compound  space group  system  observed  theory  remark  result
Co3BiO8  R-3m  at 20 GPa  -  r2SCAN meta-GGA  -  density of electronic states g(E) within roughly 0.4 eV on either side of the Fermi level 0.518 states/eV per atom; spin polarization near the Fermi level -85.31 %; largest on-site spin moment 0.501 μ_B
TiCoAl2  P4/mmm  -  -  DFT (PBEsol)  -  Debye temperature (elastic) 593.2 K
Ba4CuPdSi6  Fmm2  -  -  HSE06 hybrid DFT  -  volume per atom 25 Å³ per atom
ordered Sn2CTe0.5Se0.5  P-6m2  at 6 gigapascals  -  HSE06 hybrid DFT  -  volume per atom 19 Å³ per atom
Al5B2P2As5  R3m  +1% biaxial strain in the (0001) plane  -  r2SCAN meta-GGA  -  volume per atom 20 Å³ per atom
Co4N  Pm-3m  -  -  r2SCAN meta-GGA  -  volume per atom 10 Å³ per atom
C6H11Cl3O2  P21/c  at 1 gigapascals  C6H11Cl3O2 (P21/c) at ambient pressure: volume 10.45 Å³/atom (223 K, diffraction)  rVV10  -  volume per atom 9 Å³ per atom
ordered In0.6Sc0.4N  C2/m  -  -  PET-OMAD-S (machine-learned potential)  without LO-TO splitting  maximum zone-center phonon frequency (no LO-TO splitting) 545 cm⁻¹
Pd2Au2Sn  P3m1  -  -  MACE-MPA-0 (machine-learned potential)  -  c44 2.21 GPa; Poisson's ratio νH in the Hill approximation 0.459
Mg2Zn3O5  Imm2  -4.5% biaxial strain in the (001) plane  Zn0.6Mg0.4O (alloy, wurtzite, P63mc): optical gap 4.35 eV (film, 298 K, direct-gap plot, excitonic edge, barrier layer, optical transmittance)  BLYP  -  calculated Eg (direct) 1.863 eV
BaZrO3  Pm-3m  keeping the BaNpO3 lattice  unstrained BaZrO3 (Pm-3m): Poisson's ratio 0.31, Debye temperature 544 K (from elastic constants, ultrasonic pulse echo)  PBEsol+U  -  Poisson's ratio νH in the Hill approximation 0.165; polycrystalline longitudinal sound velocity 5.432 km/s; transverse elastic wave velocity in the polycrystal 3.440 km/s; Debye temperature (elastic) 436.9 K
C5H10N10O2  P-1  -  a = 7.296, b = 7.97, c = 10.126 Å (single crystal, 100 K, single-crystal X-ray diffraction, on the paper's own axes)  r²SCAN+D3(BJ)  doubtful: two programs disagree under rVV10  a 7.170 Å
Ca3GeO5  P-43m  -  -  rigid-ion Morse (force field)  -  volume per atom 15 Å³ per atom
SrPb2SnTe3S  Pm  -  -  HSE06 hybrid DFT  -  a 7.909 Å; unit-cell edge length b 4.487 Å; c-axis lattice parameter 7.925 Å; crystallographic density Dx 6.412 g/cm³; avg. NN distance rNN 3.022 Å; conventional-cell β 107.5 degrees
AgZnBi  C2/m  -  -  r²SCAN+SOC  -  density of electronic states g(E) within roughly 0.2 eV on either side of the Fermi level 0.274 states/eV per atom
WCu8  I4/mmm  keeping the WIr8 lattice  -  HSE06 hybrid DFT  -  calculated band gap 0.0 eV
Sn3Zr2SSe9  P3m1  +1.5% uniaxial strain along [11-20]  -  r²SCAN+D3(BJ)  -  volume per atom 26 Å³ per atom
C2F4  P21/c  at 2 gigapascals  -  BLYP+D3(BJ)  -  volume per atom 11 Å³ per atom
Ba2CoCuN2  Pmmm  -  -  DFT-LDA  -  density of electronic states g(E) within roughly 0.4 eV on either side of the Fermi level 0.593 states/eV per atom; largest on-site spin moment 0.000 μ_B
LaGaSe2  Cm  -  -  DFT (PBEsol)  -  enthalpy of formation -1.4 eV/atom
Pt2Tl3  P-3m1  -  -  HSE06 hybrid DFT  -  bulk modulus B 88 GPa
ordered MgSn0.5Si0.5N2  I-42m  at 3 gigapascals  -  HSE06 hybrid DFT  -  volumetric strain -1.701 %
CaCdC2O6  R-3  -  -  r2SCAN meta-GGA  -  hole effective mass (harmonic mean over directions) 2.054 m_0
Mo2FeTe4  P-1  on the lattice of Mo2RuTe4  -  r²SCAN+rVV10  doubtful: the gap is so narrow that the bands may be crossed or inverted  calculated band gap 0.1 eV